Calculated properties

| Compound | Symmetry | Case | experiment | Functional | Result |
|---|---|---|---|---|---|
| Ga2SeS | R3m | - | - | PET-OMAD-S (machine-learned potential) | volume 20 Å³/atom |
| Ir-Cu-Zn-Al compound IrCuZnAl | I-4m2, No. 119 | - | - | DFT (LDA) | energy of formation -0.4 eV/atom |
| Co2RhNi3Mg6 | Immm | -1% biaxial strain in the (001) plane | - | DFT (r2SCAN) | lowest optical phonon at the zone centre (negative if imaginary) 86.07 cm⁻¹ |
| cesium rubidium iridium sulfide CsRb2Ir3S6 | Cm, No. 8 | - | - | MACE-MPA-0 (machine-learned potential) | volume 22 Å³/atom |
| HgCu4 | I4/m | +2% uniaxial strain along [110] | - | DFT-PBEsol | lowest optical phonon at the zone centre (negative if imaginary) 105.6 cm⁻¹ |
| Si3Se4 | Pbam | +0.8% uniaxial strain along [010] | - | hybrid DFT (HSE06) | calculated band gap 0.0 eV |
| K2TeO3 | P321, No. 150 | - | - | DD-r2SCANH | calculated band gap 6.5 eV |
| titanium telluride TiTe2 | R-3m, No. 166 | - | TiTe2 (P-3m1): volume = 26.76 Å³/atom (diffraction) | rVV10 | volume 29 Å³/atom |
| Sr-Pd-Pt-Ag compound SrPd2Pt2Ag | Imm2, No. 44 | - | - | hybrid DFT (HSE06) | calculated band gap 0.0 eV |
| La-Hf-Au-Ga compound LaHfAu2Ga2 | P-6m2, No. 187 | - | - | rSCAN | density of states within about 0.2 eV of the Fermi level 0.681 states/eV per atom |
| NiC2N2S2 | C2/m, No. 12 | - | ordered moment = 1.75 μB (for Ni, 1.5 K, neutron powder diffraction) | rVV10 | largest spin moment on one atom 1.342 μB |
| α-GeTe | R3m, No. 160 | shear strain of +3.6% between the [11-20] and [1-100] directions | unstrained GeTe (R3m): optical gap = 0.8 eV (crystalline, approximate absorption edge, probably Burstein-shifted above the true gap) | DFT (r2SCAN) | calculated band gap 0.3 eV |